{"compound": "(11-20)-oriented trigonal ordered Mg0.5Zn0.5O surface", "space_group": "P3m1", "system": "9.9 Å thick film", "method": "PBEsol+D3", "E_vac − E_VBM [eV]": 5.55}
{"compound": "(110)-oriented zincblende BAs surface", "system": "15.3 Å thick film", "method": "PBE", "E_vac − E_VBM [eV]": 5.08}
{"compound": "akimotoite (MgSiO3)", "space_group": "R-3", "system": "(0001) surface, 9.2 Å film", "method": "PBE+D3(BJ)", "E_vac − E_VBM [eV]": 5.30}
{"compound": "rhombohedral BiAlO3", "space_group": "R3c", "system": "(11-20) surface, 5.4 Å film", "method": "PBEsol", "E_vac − E_VBM [eV]": 4.44}
{"compound": "(10-10)-oriented trigonal AlSc5N6 surface", "space_group": "P31m", "system": "5.4 Å thick film", "method": "r2SCAN", "E_vac − E_VBM [eV]": 3.13}
{"compound": "wurtzite CdS", "space_group": "P63mc", "system": "(11-20) surface, 6.3 Å film", "method": "revPBE", "E_vac − E_VBM [eV]": 6.04, "lab value": "CdS (P63mc): ionisation energy = 7.21 eV"}
{"compound": "AgBaO2", "system": "(001)-oriented film, film thickness ~9 Å, plane indexed on the ordered lattice", "method": "PBE+D3(BJ)", "E_vac − E_VBM [eV]": 4.21}
{"compound": "(001)-oriented orthorhombic NiSrO2 surface", "space_group": "Cmcm", "system": "7.4 Å thick film", "method": "PW91", "E_vac − E_VBM [eV]": 3.43}
{"compound": "BiSbSeTe2", "system": "nanosheet", "method": "r2SCAN", "E_vac − E_VBM [eV]": 5.38}
{"compound": "monoclinic SnPbS2", "space_group": "P2_1/m", "system": "nanosheet, 3L", "method": "LDA", "remark": "doubtful", "E_vac − E_VBM [eV]": 5.00}
{"compound": "3R-MoSSe", "system": "nanosheet, 2L", "method": "PBE+D3(BJ)", "remark": "doubtful", "E_vac − E_VBM [eV]": 5.78}
{"compound": "(10-10)-oriented wurtzite GaP surface", "system": "9.9 Å thick film", "method": "PBE", "E_vac − E_VBM [eV]": 5.31, "lab value": "GaP (F-43m): ionisation energy = 5.83 eV (photothreshold)"}
{"compound": "Ge2PBr", "system": "neutral P-on-Br antisite in a sheet, under +2% of biaxial strain in its plane, 32-atom cell", "method": "PW91", "remark": "doubtful", "E_vac − E_VBM [eV]": 5.42}
{"compound": "alpha-quartz SiO2", "space_group": "P3221", "system": "(0001) surface, 7.3 Å film", "method": "PBE", "E_vac − E_VBM [eV]": 8.48, "lab value": "SiO2 (amorphous): ionisation energy = 9.4 eV"}
{"compound": "wurtzite ZnSe", "space_group": "P63mc", "system": "(10-10) surface, 6.9 Å film", "method": "LDA", "E_vac − E_VBM [eV]": 5.87, "lab value": "ZnSe (F-43m): ionisation energy = 6.7 eV (approximate value)"}
{"compound": "(11-20)-oriented trigonal Zn2MgSe3 surface", "space_group": "P3m1", "system": "4.1 Å thick film", "method": "LDA", "E_vac − E_VBM [eV]": 6.06}
{"compound": "InAs", "system": "(110)-oriented film, around 11 angstroms thick, outermost arsenic swapped out for antimony", "method": "HSE06", "E_vac − E_VBM [eV]": 4.82}
{"compound": "(11-20)-oriented rhombohedral GeTe surface", "system": "6.2 Å thick film", "method": "PBEsol", "E_vac − E_VBM [eV]": 4.77}
{"compound": "ScSbSe2Te", "space_group": "R3m", "system": "sheet, 1 layer", "method": "rev-vdW-DF2", "remark": "doubtful", "E_vac − E_VBM [eV]": 6.27}
{"compound": "(11-20)-oriented hexagonal YSeH surface", "space_group": "P-6m2", "system": "7.6 Å thick film", "method": "PW91", "E_vac − E_VBM [eV]": 5.08}
{"compound": "(110)-oriented zincblende ZnS surface", "system": "3.8 Å thick film", "method": "LDA", "E_vac − E_VBM [eV]": 6.12, "lab value": "ionisation energy = 7.5 eV ((110) face, photoemission)"}
{"compound": "rhombohedral Bi2Se3", "system": "nanosheet, 2L", "method": "r2SCAN+D3(BJ)", "E_vac − E_VBM [eV]": 5.87}
{"compound": "(100)-oriented tetragonal InSc2YN4 surface", "space_group": "I-4m2", "system": "9.3 Å thick film", "method": "revTPSS", "E_vac − E_VBM [eV]": 3.64}
{"compound": "monoclinic ordered Sn0.5Ge0.5Se2", "space_group": "C2/m", "system": "nanosheet, 2L", "method": "LDA", "E_vac − E_VBM [eV]": 5.73}
{"compound": "O1-NiO2", "space_group": "P-3m1", "system": "nanosheet, 3L", "method": "rev-vdW-DF2", "E_vac − E_VBM [eV]": 8.22}
{"compound": "(010)-oriented orthorhombic Al2InP3 surface", "space_group": "Imm2", "system": "17.8 Å thick film", "method": "r2SCAN", "E_vac − E_VBM [eV]": 5.77}
{"compound": "Bi5SbSe9", "system": "nanosheet", "method": "PBEsol", "E_vac − E_VBM [eV]": 5.77}
{"compound": "(110)-oriented tetragonal ordered Sc0.5Al0.5N surface", "space_group": "P4/mmm", "system": "8.7 Å thick film", "method": "HSE06", "E_vac − E_VBM [eV]": 4.30}
{"compound": "(100)-oriented alpha-LiSiNO surface", "system": "13.0 Å thick film", "method": "PBEsol", "E_vac − E_VBM [eV]": 6.04}
{"compound": "(11-20)-oriented trigonal PbGeSi4 surface", "space_group": "P3m1", "system": "8.1 Å thick film", "method": "PBE", "E_vac − E_VBM [eV]": 4.78}
{"compound": "rhombohedral InSe", "space_group": "R3m", "system": "nanosheet, 2L", "method": "PBE0@PBE", "E_vac − E_VBM [eV]": 6.33}
{"compound": "(100)-oriented tetragonal ordered Cd0.6Hg0.4Te surface", "space_group": "I-4m2", "system": "9.2 Å thick film", "method": "PBE+D4", "E_vac − E_VBM [eV]": 5.06}